Q: What does BEEF-vdW give for CdHg4S4Se [P1, No. 1]?
A: The average volume per atom is 28.4 Å^3/atom.

Task: estimate the PBEsol result for CoNiSi4 [Pmmn, No. 59].
Answer: average volume per atom 12.6 Å^3/atom

Task: estimate the PBEsol result for Au2Mg3Pt [P4/mmm, No. 123].
Answer: average volume per atom 16.6 Å^3/atom

Task: estimate the r2SCAN result for Ge2IrNi [Pmc21, No. 26].
Answer: average volume per atom 14.5 Å^3/atom

Q: What does HISS give for LaYPo2 [P4/mmm]?
A: The average volume per atom is 34.0 Å^3/atom.

Task: estimate the r2SCAN result for MnO8Sb2V [Cmmm, No. 65].
Answer: average volume per atom 11.0 Å^3/atom

Q: What does SCAN+rVV10 give for Al3As3In3P2Sb [Pmm2, No. 25]?
A: The average volume per atom is 25.3 Å^3/atom.

Q: What does PET-OMat-S (machine-learned potential) give for CdGa2In2Se4Te4Zn [C2, No. 5]?
A: The average volume per atom is 31.4 Å^3/atom.

Q: What does PET-OMat-S+D3(BJ) (machine-learned potential) give for Hf3Zr2SSe9 [Cm]?
A: The average volume per atom is 24.1 Å^3/atom.

Q: What does PBEsol give for CrIr2Ru3 [Amm2]?
A: The average volume per atom is 13.2 Å^3/atom.

Task: estimate the MACE-MPA-0 (machine-learned potential) result for Fe3Ni2Pt [Cmmm, No. 65].
Answer: average volume per atom 12.3 Å^3/atom

Q: What does HSE06 give for Br2I2In2Sn [C2/m, No. 12]?
A: The average volume per atom is 39.2 Å^3/atom.

Task: estimate the PET-OMAD-S (machine-learned potential) result for BaAg5Ga2 [Immm].
Answer: average volume per atom 20.5 Å^3/atom

Measurements on AuCdRbS2 (Pcca) find a volume of 27.03 Å³/atom (diffraction).
Task: estimate the PBEsol result for AuCdRbS2 [Pcca, No. 54].
Answer: average volume per atom 26.7 Å^3/atom

Q: What does PET-MAD-S 1.6 (machine-learned potential) give for AlGa2N2P [Imm2, No. 44]?
A: The average volume per atom is 13.7 Å^3/atom.

Task: estimate the MS0 result for AlGaIn2O6 [R-3, No. 148].
Answer: average volume per atom 10.6 Å^3/atom

Q: What does PBEsol give for AgBaCaPd [C2, No. 5]?
A: The average volume per atom is 27.7 Å^3/atom.

Q: What does MACE-MPA-0 (machine-learned potential) give for Ba2O9SrV3 [P-3m1, No. 164]?
A: The average volume per atom is 12.6 Å^3/atom.

Task: estimate the r2SCAN result for Al3In3Pt4 [Cm, No. 8].
Answer: average volume per atom 17.9 Å^3/atom

Task: estimate the PBEsol result for MnV6W [P4/mmm, No. 123].
Answer: average volume per atom 12.9 Å^3/atom

Q: What does r2SCAN give for Y5W2S12 [C2/m]?
A: The average volume per atom is 22.7 Å^3/atom.

Q: What does r2SCAN give for As2S3SeSr [P1, No. 1]?
A: The average volume per atom is 27.8 Å^3/atom.

Q: What does PBEsol give for Mg4Pt2Ag5Pd [Cm]?
A: The average volume per atom is 16.4 Å^3/atom.

Q: What does r2SCAN give for AgAsSe [Pnma]?
A: The average volume per atom is 25.6 Å^3/atom.